Calculated properties

According to r2SCAN, Tl₄Mg₅Gd₃ [P2/m, No. 10] has an average volume per atom of 25.1 Å³ per atom.
At the r2SCAN+U+rVV10 level, vanadium tribromide [C2/m, No. 12] shows an average volume per atom of 27.7 Å³ per atom.
At the HSE06 level, samarium sesquioxide [R3̄c, No. 167] shows an average volume per atom of 15.8 Å³ per atom. Experiment gives Sm2O3 (C2/m) a volume of 14.97 Å³/atom (diffraction).
At the r2SCAN level, tantalum monophosphide [P6₃/mmc, No. 194] shows an average volume per atom of 16.0 Å³ per atom.
At the r2SCAN+U level, Ni₃(SeO₃)₃·H₂O [P1̄, No. 2] shows an average volume per atom of 12.3 Å³ per atom. When Ni3(SeO3)3·H2O (P-1) is measured, the volume is 12.18 Å³/atom (diffraction).
According to r2SCAN, Y2CrRu3 [P63/mmc] has an average volume per atom of 17.8 Å³ per atom.
According to r2SCAN+rVV10, ordered Bi₂Te₁.₅Se₁.₅ [R3m, No. 160] has an average volume per atom of 32.0 Å³ per atom.
According to r2SCAN, LiCrTe2 [P-3m1] has an average volume per atom of 23.5 Å³ per atom.
According to r2SCAN, pentatungsten trisilicide [I4/mcm, No. 140] has an average volume per atom of 14.3 Å³ per atom.
At the r2SCAN level, InHgPd₃Mg [P4/nmm, No. 129] shows an average volume per atom of 16.9 Å³ per atom.
At the r2SCAN level, CdPd₂Ca [Cmmm, No. 65] (no spin) shows an average volume per atom of 18.5 Å³ per atom.
According to r2SCAN+rVV10, rock-salt caesium hydride has an average volume per atom of 31.1 Å³ per atom. Measurements on it find a volume of 32.40 Å³/atom (diffraction).
At the r2SCAN level, iron monoarsenide [P6₃/mmc, No. 194] shows an average volume per atom of 15.1 Å³ per atom. Measurements on FeAs (Pnma) find a volume of 13.81 Å³/atom (diffraction).
At the r2SCAN+U+rVV10 level, Cr₂TlCsCl₆ [Cc, No. 9] shows an average volume per atom of 25.7 Å³ per atom.
At the optB86b-vdW level, BiSeI [Pnma] shows an average volume per atom of 32.8 Å³ per atom. In experiments on BiSeI (Pnma), the volume is 32.34 Å³/atom (293 K, diffraction).
At the r2SCAN level, lanthanum vanadium trioxide [Imma, No. 74] shows an average volume per atom of 12.0 Å³ per atom. When LaVO3 (Pnma) is measured, the volume is 12.08 Å³/atom (diffraction).
At the r2SCAN+rVV10 level, Bi₂Ni [Fm3̄m, No. 225] shows an average volume per atom of 23.8 Å³ per atom.
At the r2SCAN level, cobalt dihydroxide [Fdd2, No. 43] shows an average volume per atom of 9.4 Å³ per atom.
At the r2SCAN+rVV10 level, lithium boronitride [C2/m, No. 12] shows an average volume per atom of 9.1 Å³ per atom. In the lab, Li3BN2 (P42/mnm) shows a volume of 9.45 Å³/atom (diffraction).
At the r2SCAN+U level, sodium nickel trifluoride [Pm3̄m, No. 221] shows an average volume per atom of 12.2 Å³ per atom. Measurements on NaNiF3 (Pnma) find a volume of 11.42 Å³/atom (diffraction).
According to PBE, Fe₄MnTiSi₂ [P4/mmm, No. 123] has an average volume per atom of 11.2 Å³ per atom.
At the PBE level, antiperovskite InTi₃C shows an average volume per atom of 15.3 Å³ per atom.
At the r2SCAN level, LuTaCo6B4 [P6/mmm] (no spin) shows an average volume per atom of 10.0 Å³ per atom.
At the r2SCAN level, Pt₅Sc₂ULu₂ [Cmcm, No. 63] shows an average volume per atom of 20.2 Å³ per atom.